Calculated properties

indium antimonide in Pmmn was studied in PET-MAD-S 1.6 (machine-learned potential) (remark: doubtful), where its V/N equals 28.1 Å^3/atom. In experiments on InSb (F-43m), the volume is 33.98 Å³/atom (diffraction).

orthorhombic chromium vanadate in Cmcm was studied in PET-OMat-S+D3(BJ) (machine-learned potential), where its V/N equals 11.9 Å^3/atom. Experimentally, CrVO4 (Cmcm) has a volume of 11.38 Å³/atom (diffraction).

Within PBE+D3(BJ), MgCdGa4O8 in F-43m is found to have a V/N of 11.3 Å^3/atom.

Within GFN1-xTB (tight binding), Ga3PAs2 in Imm2 is found to have a V/N of 23.5 Å^3/atom.

Within DFT-LDA, Si2GeC in P-4m2 is found to have a V/N of 14.8 Å^3/atom.

Within GGA-PBE, HfIrSi2 in Pmn21 is found to have a V/N of 15.4 Å^3/atom.

BaAl2B2O7 in R32 was studied in MACE-MPA-0+D3(BJ) (machine-learned potential), where its V/N equals 15.1 Å^3/atom.

Within DFT-LDA, BaSnGe2 in Cmcm is found to have a V/N of 26.0 Å^3/atom.

Sr3Ca4La in Im-3m was studied in GGA-PBE, where its V/N equals 43.5 Å^3/atom.

Within PET-OMat-S (machine-learned potential), CoNi2B3 in C2/m is found to have a V/N of 7.9 Å^3/atom.

Sr6GaBiO2 in P4/mmm was studied in r²SCAN+rVV10, where its V/N equals 26.6 Å^3/atom.

Within SevenNet-l3i5 (machine-learned potential), α-cristobalite silica is found to have a V/N of 15.4 Å^3/atom. Measurements on it find a volume of 14.36 Å³/atom (301 K, diffraction).

SnGe2N4 in P21/m was studied in r2SCAN meta-GGA, where its V/N equals 13.7 Å^3/atom.

Sr3CaAl6O13 in R3m was studied in SevenNet-l3i5 (machine-learned potential), where its V/N equals 16.3 Å^3/atom.

MgGeAsP in I212121 was studied in SevenNet-0 (machine-learned potential), where its V/N equals 24.0 Å^3/atom.

Within AM05, β-gallium oxide in C2/m is found to have a V/N of 10.7 Å^3/atom. As measured, it has a volume of 10.44 Å³/atom (273 K, diffraction).